Benchmark for C6H4CdNO5P (P21/c)

### Volume
| source | value | notes |
|---|---|---|
| r²SCAN+rVV10 | 10.79 Å³/atom | calculated |
| lab | 10.92 Å³/atom | 293 K, diffraction |